DFT results

A 2D slab of alpha-germanium selenide (layer count 2) was studied in rev-vdW-DF2, where its average nearest-neighbor distance ⟨d<sub>NN</sub>⟩ equals 2.554 Å, its vertical height h between the lowest and highest atoms equals 8.123 Å and its average interlayer spacing equals 5.547 Å.

Measurements on AlTaO4 (Pbcn) find a volume of 10.06 Å³/atom (diffraction). Within PET-MAD-S 1.6 (machine-learned potential), aluminum tantalate [Pbcn, orthorhombic] is found to have a volume of 10 Å^3/atom.

Within PBE, a neutral In vacancy (site 2 of 2) in ScIn<sub>2</sub>GaO<sub>6</sub> [R3, rhombohedral] (40-site supercell) is found to have a total magnetization of the cell of 2.998 μ_B and a max. atomic spin moment m<sub>s</sub> of 0.377 μ_B.

Measurements on NaSbO3 (R-3) find a volume of 12.92 Å³/atom (diffraction). Within PBEsol, ilmenite sodium antimonate [R-3, rhombohedral] is found to have a volume of 13 Å^3/atom.

A neutral Al vacancy in NiCuAl [Imm2, orthorhombic] (27-atom supercell, referenced to the pure elements) was studied in PET-OMAD-S (machine-learned potential), where its defect formation energy equals 2.5 eV.

Within PBE, a neutral N vacancy (site 4 of 6) in Al3InGa2N6 [P1] (36-atom cell) (remark: doubtful: the moment doesn't fit the electron count, so bands are partly filled on this k-mesh) is found to have a total magnetization of the cell of 0.564 μ_B and a max. atomic spin moment m<sub>s</sub> of 0.041 μ_B.

Experiment gives NaBiS2 (alloy, Fm-3m) a band gap of 1.4 eV (nanostructure, optical absorption). Within HSE06@PBE, the (010) surface of NaBiS2 [Fdd2] (8.8 Å film) is found to have a theoretical band gap of 1.7 eV.

C incorporated on the N sublattice (site 2 of 8) in Ge<sub>5</sub>SiN<sub>8</sub> [Pm, monoclinic] (sublattice concentration 1/16) was studied in r²SCAN, where its energy of substitution equals 2.5 eV.

A (010) slab of PtNiGeSi (approximately 12 Å thick, with Ru on the outermost Pt sites) was studied in PBE, where its average nearest-neighbor distance ⟨d<sub>NN</sub>⟩ equals 2.353 Å, its vertical height h between the lowest and highest atoms equals 10.70 Å and its distance from a substituted site to the nearest host atom in the film equals 2.311 Å.

SrCdSbF [P4/nmm, tetragonal] was studied in PBEsol, where its lowest zone-centre optic mode frequency (negative when imaginary) equals 56.31 cm-1.

Within SevenNet-0 (machine-learned potential), rutile hafnia(110) surface (10.1-Å-thick slab) is found to have a specific surface energy of 1.1 J m-2.

Within SevenNet-0 (machine-learned potential), Cl incorporated on the S sublattice (site 2 of 4) in cadmium sulphide [P6<sub>3</sub>mc, hexagonal] (sublattice concentration 1/24) is found to have an energy of substitution of -0.6 eV.